First-principles data

With PBE, we obtain for orthorhombic CoFe₂(0 0 1) surface (Fmmm, No. 69) (18.1 Å film) a density of states within about 0.2 eV of the Fermi energy of 0.749 states/eV per atom, a spin polarisation in the vicinity of the Fermi level of -50.69 % and a largest atomic spin magnetic moment of 2.702 Bohr magnetons.
Calculations on substitutional F on the O site (F_O) (site 3 of 4) in monoclinic ScLuSi₂O₇ (C2, No. 5) (1 in 21) with PBE yield a net μ_spin per cell of 0.988 Bohr magnetons and a largest atomic spin magnetic moment of 0.332 Bohr magnetons.
With HSEsol, we obtain for ilmenite-type MgSiO₃(112̄0) surface (4.7 Å film) an ionization energy of 7.82 eV.
Calculations on monoclinic ordered K₄Sb₂.₅P₀.₅ (Cm, No. 8) with r2SCAN+D3(BJ) yield a density of states within about 0.4 eV of the Fermi energy of 0.285 states/eV per atom.
With RPBE, we obtain for rhombohedral NbVCN (R3m, No. 160) a density of states within about 0.4 eV of the Fermi energy of 0.469 states/eV per atom.
Calculations on substitutional W on the Ta site (W_Ta) in orthorhombic Al₄TaTi (Amm2, No. 38) (1 in 6) with r2SCAN yield a density of states within about 0.4 eV of the Fermi energy of 0.419 states/eV per atom.
Calculations on a neutral C-site vacancy (V_C) (next to 2 Ti and 4 Zr) in monoclinic ordered Zr₀.₈Ti₀.₂C (C2/m, No. 12) (30-atom cell, from the pure elements) with PBEsol yield an energy of formation of 0.82 eV.
Calculations on the (11-20) surface of GaAlN2 (P3m1) (6.2 Å film) with HSE06@PBE yield a theoretical Eg^dir of 3.601 eV.
With PBEsol, we obtain for trigonal ordered Y₃CdAl₀.₅Ga₀.₅S₇ (P3, No. 143) a volume of 20.4 A^3/atom.
With PBEsol, we obtain for an isolated sheet of ScSb₃SeTe₅ (remark: doubtful) an ionization energy of 4.82 eV.
Calculations on orthorhombic ordered Si₁.₅Ge₀.₅C (C222₁, No. 20) with PBEsol yield a unit-cell edge length a of 4.794 Å, a cell parameter along the b axis of 14.02 Å, a c of 4.755 Å, a ρ of 3.760 g/cm^3, a mean NN distance of 1.993 Å and a minimum atomic pair distance r_min of 1.924 Å.
With rev-vdW-DF2, we obtain for monoclinic NbCrS₂Se₂ (P2/m, No. 10) a density of states within about 0.2 eV of the Fermi energy of 0.439 states/eV per atom, a spin polarisation in the vicinity of the Fermi level of 17.18 % and a largest atomic spin magnetic moment of 2.397 Bohr magnetons.
Calculations on trigonal ordered CuIn₀.₅Al₀.₅O₂(112̄0) surface (P3̄m1, No. 164) (6.2 Å film) with PBE+U+D3(BJ) yield an ionization energy of 5.00 eV.
With PET-MAD-S 1.6+D3(BJ) (machine-learned potential), we obtain for monoclinic ordered Sc₀.₆In₀.₂Al₀.₂N (Cm, No. 8) a softest optical mode frequency at q = 0 (negative if unstable) of -94.07 cm-1.
With r2SCAN+rVV10, we obtain for tetragonal Al₂GaScP₄(1 1 0) surface (P4/mmm, No. 123) (5.2 Å film) a work function Φ of 4.79 eV.
Calculations on a neutral Si-site vacancy (v_Si) (next to 3 Mo, 5 Si and 2 W) in tetragonal Mo₂WVSi₈ (I4̄m2, No. 119) (24-atom cell, from the pure elements) with PW91 (remark: doubtful: it includes the strain energy of another functional's geometry) yield an energy of formation of 2.66 eV.
Calculations on tetragonal ordered PbS₀.₅Se₀.₅(1 1 0) surface (P4/mmm, No. 123) (11.9 Å film) with LDA yield an ionization energy of 4.57 eV.
With r2SCAN, we obtain for an isolated sheet of WS₂ a maximum zone-centre vibrational frequency of the computational cell of 437.1 cm-1.
With PBEsol, we obtain for orthorhombic Sn₈AuPd (C222, No. 21) a volume of 24.2 A^3/atom.
With PBEsol, we obtain for neutral antisite Y on the Sc sublattice (Y_Sc) in trigonal InScYN₃ (P3m1, No. 156) (24-atom cell) an average outward displacement of the defect's nearest neighbors of 0.059 Å and a maximum atomic displacement in the host lattice of 0.073 Å.
Calculations on a sheet of NiGa2S4 with LDA+U yield an ionization energy of 5.20 eV.
Calculations on Heusler ZrCo2Sn (Fm-3m) with r2SCAN+rVV10 yield a magnetization M of 0.50 μB/atom. Measurements on it find a saturation moment per atom of 0.4525 μB.
Calculations on hexagonal Fe₆ZrSiGe₅ (P6̄m2, No. 187) with LDA yield a magnetization M of 0.53 μB/atom.
Calculations on orthorhombic ordered Hf₀.₅Zr₀.₂₅Ti₀.₂₅O₂ (C222, No. 21) with HSE06 (remark: doubtful: it includes the strain energy of another functional's geometry) yield a formation energy referenced to the I4̄m2 phases of HfZrO₄ and HfTiO₄ of 5.007 meV atom⁻¹.